Compound, Symmetry, System, Theory, Remark, Electron affinity [eV], experiment
MoW3S4Se4, -, 2D form, HSE06@PBE, doubtful, 3.8, -
(10-10) KAgBr2 surface, "P-3m1, #164", 11.0 Å film, r2SCAN meta-GGA, -, 3.0, -
In2Sb4Se6Te3, -, sheet, DFT (PBEsol), -, 5.1, -
(001) beta-beryllium monoxide surface, -, 12.1 Å film, PBE+D3, -, 1.5, BeO (P63mc): electron affinity = 1.5 eV
InTaO4, -, "(001) film, about 8 Å thick", DFT (PBEsol), -, 4.0, -
(001) sodium orthothiostannate surface, "P-421c, #114", 10.5 Å film, WC, -, 3.6, -
(110) gallium monophosphide surface, -, 5.8 Å film, PBE+D4, -, 5.0, "electron affinity = 3.74 eV ((110) face, photoemission ionisation energy less the band gap)"
ordered Cd0.5Zn0.5Cl2, -, 2D form, DFT (PBE), -, 3.9, -
berndtite (stannic sulfide), "P-3m1, #164", "2D form, 4 layers", DFT-LDA, -, 5.4, "SnS2 (P-3m1): electron affinity = 4.16 eV (single crystal, 300 K, slight surface contamination, possible band bending, XPS and IPES)"
WMoO6, Pmn21, "sheet, 2 layers", DFT (PBE), -, 7.6, -
(11-20) aluminum(III) oxide surface, "R-3, #148", 9.6 Å film, PBE0@PBE, -, 2.8, Al2O3 (phase not stated): electron affinity = 1 eV
(110) ZrSSe surface, "Imma, #74", 5.3 Å film, r2SCAN meta-GGA, -, 4.6, -
TiPBr, "P3m1, #156", "2D form, 2 layers", r2SCAN+D3(BJ)-ATM, doubtful, 4.1, -
(10-10) indium mononitride surface, -, 15.3 Å film, HSE06 hybrid DFT, -, 4.9, InN (P63mc): electron affinity = 5.8 eV (approximate value)
ordered In0.5Ga0.5S, "R3m, #160", "2D form, 4 layers", PBE+D3(BJ), doubtful, 4.3, -
(11-20) ordered Ga0.8Al0.2P surface, "R3m, #160", 3.8 Å film, DFT (PBEsol), -, 3.8, -
(100) antiferrodistortive strontium titanium trioxide surface, -, 8.2 Å film, DFT (PBE), -, 3.7, SrTiO3 (Pm-3m): electron affinity = 3.9 eV
WMoTe3Se, -, 2D form, HSE06@PBE, doubtful, 3.4, -
KO3Cl, -, "(010) slab, about 8 Å thick, with S for the outermost O", r2SCAN meta-GGA, -, 2.6, -
(010) zinc germanium dinitride surface, "P21/c, #14", 15.9 Å film, HSE06@PBE, -, 4.0, -
(110) zinc-blende Si0.5Ge0.5 surface, -, "4.0 Å film, hydrogen-capped", DFT-LDA, -, 2.8, -
(0001) 2H-germanium surface, -, "13.4 Å film, hydrogen-capped", rSCAN, -, 4.3, -
(11-20) MgPbCSe surface, "R3m, #160", 5.9 Å film, DFT (PBE), "doubtful: the cells may differ in a second way, such as a distortion that only some of them made, so their differences needn't come from the stated change", 3.8, -
beta-Si3N4, P63/m, "(0001) surface, 5.9 Å film", LAK, -, 3.6, Si3N4 (amorphous): electron affinity = 2.1 eV
(111) elemental silicon surface, -, "9.5 Å film, hydrogen-capped", revTPSS, -, 3.8, -
ordered In0.5Ga0.5Se, "P3m1, #156", "2D form, 4 layers", r2SCAN+D3(BJ), -, 4.6, -
(11-20) 2H-AuAlO2 surface, -, 5.9 Å film, DFT (PBE), -, 4.1, -
(010) AlGa5As6 surface, "Cm, #8", 12.2 Å film, HSE06@PBE, -, 3.8, -
BiSc3Se2S4, -, 2D form, DFT-LDA, doubtful, 5.3, -
stishovite (silicon(IV) oxide), "P42/mnm, #136", "(110)-oriented surface, 9.0 Å film", DFT (PBE), -, 4.2, SiO2 (amorphous): electron affinity = 0.9 eV (298 K)
(11-20) GeSnSTe surface, "R3m, #160", 6.3 Å film, DFT (PBE), -, 4.1, -
CoTiO3, R-3, "(0001) surface, 9.3 Å film", r2SCAN meta-GGA, -, 3.5, -